Computed values

rock-salt TiN (space group No. 225), -3.6% uniaxial strain along [110] / MEAM (force field) (remark: without LO-TO splitting) / highest Γ-point phonon frequency: 582 cm⁻¹
white tin (Sn), at 3 GPa / DFT-LDA (remark: without LO-TO splitting) / highest Γ-point phonon frequency: 149 cm⁻¹; vs expt.: Sn (β-Sn, I41/amd) at ambient pressure: highest zone-centre phonon 132.5 cm⁻¹ (Γ5 mode, neutron scattering)
CrB-type NbB / PET-OMAD-S (machine-learned potential) (remark: without LO-TO splitting) / highest Γ-point phonon frequency: 584 cm⁻¹
Ti4CN3 (space group No. 123) / GGA-PBEsol (remark: without LO-TO splitting) / highest Γ-point phonon frequency: 635 cm⁻¹
zircon-type YVO4 / GGA-PBEsol (remark: without LO-TO splitting) / highest Γ-point phonon frequency: 900 cm⁻¹; vs expt.: highest zone-centre phonon 891.1 cm⁻¹ (Raman)
In2AlAs3 (space group No. 44) / PET-OMAD-S (machine-learned potential) (remark: without LO-TO splitting) / highest Γ-point phonon frequency: 333 cm⁻¹
RuSe2 (space group No. 205), at 6 GPa / PET-OMAD-S (machine-learned potential) (remark: without LO-TO splitting) / highest Γ-point phonon frequency: 292 cm⁻¹
Ga2AlP2N (space group I-4m2) / GGA-PBEsol (remark: without LO-TO splitting) / highest Γ-point phonon frequency: 513 cm⁻¹
SrHgO2 (space group No. 166) / GGA-PBEsol (remark: without LO-TO splitting) / highest Γ-point phonon frequency: 650 cm⁻¹
hexagonal Li3Sb (space group P63/mmc) / GGA-PBEsol (remark: without LO-TO splitting) / highest Γ-point phonon frequency: 424 cm⁻¹
NbAs (space group I41md), at 2.5 GPa / GGA-PBEsol (remark: without LO-TO splitting) / highest Γ-point phonon frequency: 280 cm⁻¹; vs expt.: NbAs (body-centred tetragonal, non-centrosymmetric (C4v), I41md) at ambient pressure: highest zone-centre phonon 275 cm⁻¹ (single crystal, 300 K, Raman spectroscopy)
Ba2PdO3 (space group No. 71) / GGA-PBEsol (remark: without LO-TO splitting) / highest Γ-point phonon frequency: 540 cm⁻¹